Simulation summary

When Al2AsBP2 in I-4m2 (under uniaxial strain of +1% in the [100] direction) is calculated with hybrid DFT (HSE06), the calculated minimum direct band gap is 1.563 eV.
When In4Al2AsSb5 in P3m1 (-2% biaxial strain in the (0001) plane) is calculated with hybrid DFT (HSE06), the calculated minimum direct band gap is 0.319 eV, the E_strained − E_unstrained is 9.005 meV/atom and the half-trace of the in-plane stress tensor (compression negative) is -2.299 GPa.
We ran DFT (LDA) on AlB3N4 in P-43m (-0.5% uniaxial strain along [110]) and found that its calculated minimum direct band gap is 3.463 eV.
We ran HSEsol on MgLuCuP2 in P3m1 and found that its calculated minimum direct band gap is 1.996 eV.
When AgBeNaSe4Si in I-4 (ε = -2.4% along [110], all other strain components zero) is calculated with RS-DDH, the calculated minimum direct band gap is 2.938 eV.
When tritin tetroxide (Sn3O4) in P21/c (under uniaxial strain of +2% in the [001] direction) is calculated with HSE12s, the calculated minimum direct band gap is 2.711 eV.
When As4Ba4HgZn3 in P1 (constrained to the Ca4Zn3HgAs4 lattice) is calculated with DFT (LDA), the calculated minimum direct band gap is 0.438 eV.
When GeLiOsTa in F-43m is calculated with hybrid DFT (HSE06), the calculated minimum direct band gap is 2.261 eV.
As measured, unstrained LiZnN (F-43m) has a band gap of 1.91 eV (at an unstated temperature). When Nowotny–Juza lithium zinc nitride (under uniaxial strain of -1% in the [111] direction) is calculated with HSE06@PBE, the calculated minimum direct band gap is 1.936 eV.
We ran TASK on C2SiTi in P-4m2 (under uniaxial strain of -1.5% in the [110] direction) and found that its calculated minimum direct band gap is 1.235 eV.
We ran rVV10 on BiInSb2S6 in Cm (at 8 GPa) and found that its calculated minimum direct band gap is 0.611 eV.
When Ba2H7Tc in Cm (applied [001]–[010] shear of +4.5%) is calculated with hybrid DFT (HSE06), the calculated minimum direct band gap is 2.854 eV, the E_strained − E_unstrained is 0.840 meV/atom and the shear stress τ is 0.422 GPa.
We ran r²SCAN0 on Ge2STe in Cm ((001) in-plane biaxial strain of -1%) and found that its calculated minimum direct band gap is 1.397 eV.
We ran B1WC on HgIO6Y in P312 (constrained to the AcHgO6I lattice) and found that its calculated minimum direct band gap is 2.513 eV.
When AlIn3P4 (alloy, P63mc) is measured, the band gap is 2.05 eV (nanostructure, 300 K, cathodoluminescence). When AlIn3P4 in R3m is calculated with optB88-vdW, the calculated minimum direct band gap is 1.164 eV.
We ran hybrid DFT (HSE06) on Mg2C in Fm-3m (+3% biaxial strain in the (001) plane, other dimensions held) and found that its calculated minimum direct band gap is 1.853 eV, its E_strained − E_unstrained is 20.89 meV/atom and its half-trace of the in-plane stress tensor (compression negative) is 7.922 GPa.
In the lab, TeO2 (alpha-TeO2 (paratellurite), P41212) shows a smallest direct gap of 3.79 eV (powder, diffuse reflectance spectroscopy). When tellurium dioxide (TeO2) in P212121 is calculated with TASK, the calculated minimum direct band gap is 4.364 eV.
We ran LDA (VWN) on lithium hexafluorophosphate (LiPF6) in Fm-3m and found that its calculated minimum direct band gap is 7.444 eV.
When SeSr3Te2 in P-3m1 is calculated with hybrid DFT (HSE06), the calculated minimum direct band gap is 3.245 eV.
Experimentally, unstrained YN (Fm-3m) has a smallest direct gap of 1.45 eV (powder, optical absorption edge). When rock salt yttrium nitride in Fm-3m (applied [001]–[110] shear of +1.2%) is calculated with hybrid DFT (HSE06), the calculated minimum direct band gap is 1.510 eV, the E_strained − E_unstrained is 0.890 meV/atom and the shear stress τ is 1.634 GPa.
We ran DFT (PBEsol) on Al3PAsSb in Cm and found that its calculated minimum direct band gap is 0.715 eV.
We ran hybrid DFT (HSE06) on Al2AsGaIn2P4 in Imm2 and found that its calculated minimum direct band gap is 2.004 eV.
When zinc-blende SiGe in F-43m (at 6 GPa) is calculated with AK13, the calculated minimum direct band gap is 2.720 eV.
When BiInO3 in R-3 (P = 2 GPa) is calculated with r²SCANh, the calculated minimum direct band gap is 2.869 eV.
When In4Ga2P3Sb3 in Pmm2 is calculated with HISS, the calculated minimum direct band gap is 0.768 eV and the harmonic mean of the directional hole effective masses is 0.153 m_e.
When barium orthoplumbate (Ba2PbO4) in Pbam is calculated with hybrid DFT (HSE06), the calculated minimum direct band gap is 2.928 eV.
Experimentally, GaP0.8As0.2 (alloy, F-43m) has a smallest direct gap of 2.44 eV (polycrystal, 1e+17 carriers per cm³, 300 K, electroreflectance). When AsGa5P4 in I-4m2 (constrained to the Al5P4As lattice) is calculated with mTASK, the calculated minimum direct band gap is 2.413 eV.
We ran hybrid DFT (HSE06) on Al3AsSb2 in P3m1 and found that its calculated minimum direct band gap is 1.103 eV.
We ran HISS+SOC on CdI4Li2 in Cmmm and found that its calculated minimum direct band gap is 3.257 eV.
We ran DD-RSH-CAM+SOC on Li2O6SiTe in R3 and found that its calculated minimum direct band gap is 7.979 eV.
When Al3As4Ca4GaO4 in P1 is calculated with hybrid DFT (HSE06), the calculated minimum direct band gap is 2.741 eV and the harmonic mean of the directional hole effective masses is 0.694 m_e.
We ran rMGGAC on tin carbide (SnC) in P42/mnm (under uniaxial strain of +1% in the [001] direction) (remark: doubtful: the run may have ended in a false, metastable or unconverged electronic or spin state) and found that its calculated minimum direct band gap is 1.565 eV.